| compound | space group | case | method | theoretical E<sub>gap</sub> [eV] | lab value |
|---|---|---|---|---|---|
| LiC | #71 | [001] axis strained uniaxially by +3% | GW (G₀W₀@PBE) | 5.38 | - |
| Ba<sub>2</sub>ZrTiO<sub>6</sub> | #99 | - | PBE0 | 4.64 | Ba2ZrTiO6 (alloy, Pm-3m): band gap 3.3 eV (diffuse reflectance) |
| Pd<sub>3</sub>NiSi<sub>8</sub> | #47 | - | GGA-PBE | 0.00 | - |
| rhombohedral Ba<sub>2</sub>BiTaO<sub>6</sub> | - | - | HSE06@PBE | 3.68 | Ba2BiTaO6 (R-3): band gap 3.2 eV (film, 40 nm, optical absorption) |
| NaMnO2 | P-1 | +1% uniaxial strain along [001], other dimensions held | HSE03 | 3.72 | - |
| chromium thiophosphate (CrPS<sub>4</sub>) | #12 | - | DFT-LDA | 0.38 | optical gap 1.4 eV (optical absorption edge) |
| Sn2S3Se | P3m1 | - | PBE+D3(BJ) | 0.61 | - |
| Li<sub>3</sub>AgCl<sub>3</sub>Br | #107 | ε = +2% along [110], all other strain components zero | PBE+D3 | 2.08 | - |